Simulation summary

InMnCuSe$_{3}$ in Cm by r2SCAN+rVV10 -> maximum local magnetic moment 4.21 μB, magnetic polarization J 0.00 T, energy of the lowest non-ferromagnetic order relative to the ferromagnetic state -43 meV per magnetic atom
magnesium telluride in F$\bar{4}$3m by r2SCAN+rVV10 -> volume 33.5 Å3/atom; vs expt.: MgTe (P63mc): volume = 33.00 Å³/atom (diffraction)
GaZnAgSe$_{3}$ in Cm by ensemble Monte Carlo (on r2SCAN's valleys corrected by HSE06) -> drop in electron drift velocity from its peak to its value at twice the peak field 27 %, electron v$_{d}$,max 1.88 10⁷ cm/s, field required for 90% of maximum electron velocity 14 kV/cm, MC-simulated electron mobility μ$_{n}$ along the applied field 1500 cm²/Vs, electric field at peak electron drift velocity 19 kV/cm, average electron energy at 100 kV/cm 1.009 eV
Ta3Te2 in I4/mmm by r2SCAN+D4 -> formation energy -0.29 eV atom⁻¹
dicesium trisulfide in Cmc2$_{1}$, (110) facet by r2SCAN+rVV10 -> surface energy 0.24 J m⁻²
Ga$_{3}$Y$_{4}$Ge in Pmm2 by r2SCAN -> volume 23.5 Å3/atom
Hg$_{5}$TeSe$_{4}$ in I$\bar{4}$ by r2SCAN -> volume 30.6 Å3/atom
CuAs2O6 in C2/m by r2SCAN -> incompressibility 156 GPa
Ti$_{2}$HfSb in Cmcm by r2SCAN -> density 8.38 g/cm³, formation energy with respect to competing phases -22 meV per atom, E$_{coh}$ 5.04 eV atom⁻¹, D(E$_{F}$) 0.42 per eV per atom
AgGeON in Pmc2$_{1}$ by HSE06 -> magnetic moment per atom 0.00 Bohr magnetons per atom
Ba$_{2}$Si$_{3}$ in Cmcm by r2SCAN -> density 4.33 g/cm³, formation energy with respect to competing phases 24 meV per atom, E$_{coh}$ 4.09 eV atom⁻¹, D(E$_{F}$) 0.40 per eV per atom
zinc telluride in F$\bar{4}$3m by a calculation of effective masses (r2SCAN on HSE06's structure, without spin-orbit coupling) -> splitting between the spin-up and spin-down conduction band minima 0.00 eV, energy of the next band above the CBM at the same k-point, relative to the CBM 3.11 eV, minimum splitting between the top two valence bands near the VBM 0.00 eV, effective hole mass m$_{h}$* along the direction of smallest mass 0.51 m_0, highest hole effective mass in any crystal direction 0.51 m_0, magnitude of the exchange splitting of the valence band edge 0.00 eV; vs expt.: hole mass = 0.65 m_e (zincblende)
Y$_{13}$Gd$_{3}$O$_{24}$ in P1 by HSE06, on the structure from r2SCAN -> high-frequency dielectric constant ε$_{∞}$ 3.59
Sc$_{3}$AsSe$_{2}$ in Immm by r2SCAN -> formation energy -1.78 eV atom⁻¹
half-Heusler TiNiSn in F-43m, temperature: 300, grain: 1 by r2SCAN -> c-axis lattice thermal conductivity at 300 K from the Boltzmann transport equation with r2SCAN 17.69 W/(m K); vs expt.: thermal conductivity = 9.3 W/(m K) (300 K)
ZnPd$_{3}$Hf$_{2}$ in P$\bar{3}$m1 by r2SCAN -> density 12.18 g/cm³, formation energy with respect to competing phases 78 meV per atom, E$_{coh}$ 5.10 eV atom⁻¹, D(E$_{F}$) 0.57 per eV per atom
skutterudite Co2Ge3S3 in R-3 by HSE06, with r2SCAN's spin-orbit correction -> calculated photodiode band gap 1.19 eV
monazite lanthanum chromate(V) by r2SCAN+U -> volume 13.7 Å3/atom
PbSb$_{2}$Te$_{4}$ in R$\bar{3}$m, temperature: 900, doping: 20 by r2SCAN -> calculated E$_{g}$ with SOC (negative values indicate band overlap) 0.13 eV
Ge$_{3}$SbTe$_{6}$ in P2$_{1}$/m by r2SCAN+rVV10 -> magnetic moment per atom 0.00 Bohr magnetons per atom
CdSHI in P6$_{3}$mc by r2SCAN+rVV10 -> density 4.69 g/cm³, formation energy with respect to competing phases 17 meV per atom, E$_{coh}$ 2.56 eV atom⁻¹
Ga$_{2}$ZnGeN$_{4}$ in Pmn2$_{1}$, (120) facet by r2SCAN -> surface energy 1.84 J m⁻²
rock-salt rubidium iodide in Fm$\bar{3}$m by the Bethe-Salpeter equation (on r2SCAN's bands) -> E$_{b}$^BSE (lowest singlet exciton) 0.752 eV, first bright exciton energy above S$_{1}$ 0.000 meV, offset above S$_{1}$ of the lowest singlet exciton that is not optically dark 0.000 meV, total oscillator strength of the lowest bright exciton 7.82 per nm³, f$_{osc}$ (first bright exciton, optimal polarization) 7.8 per nm³, exciton singlet–triplet splitting 174.8 meV; vs expt.: exciton binding energy = 0.5 eV (from Wannier series, n=1 and 2 lines, optical exciton series)
NaIn2Ga in P4/mmm, wavelength: 633, thickness: 10 by PBEsol, for the best-conducting or the mean polarisation -> energy of the lowest-lying plasmon mode for the most conducting or the mean polarization 11.07 eV